rSCAN gives Cs2SeTeS [Cc, no. 9] (remark: doubtful: it includes the strain energy of another functional's geometry) a formation enthalpy of -0.89 eV atom⁻¹.
rev-vdW-DF2 predicts that orthorhombic diantimony triselenide [Pnma, no. 62] has an a-axis length of 11.90 Å, a b of 4.019 Å, a unit-cell edge length c of 11.45 Å, a theoretical density of 5.827 g/cc, a mean distance to the closest neighbouring atom of 2.701 Å and a mean spacing of neighbouring layers of 5.949 Å. Experimentally, it has a = 11.77, b = 3.962, c = 11.62 Å (diffraction, on the paper's own axes) and a density of 5.81 g/cm³ (300 K).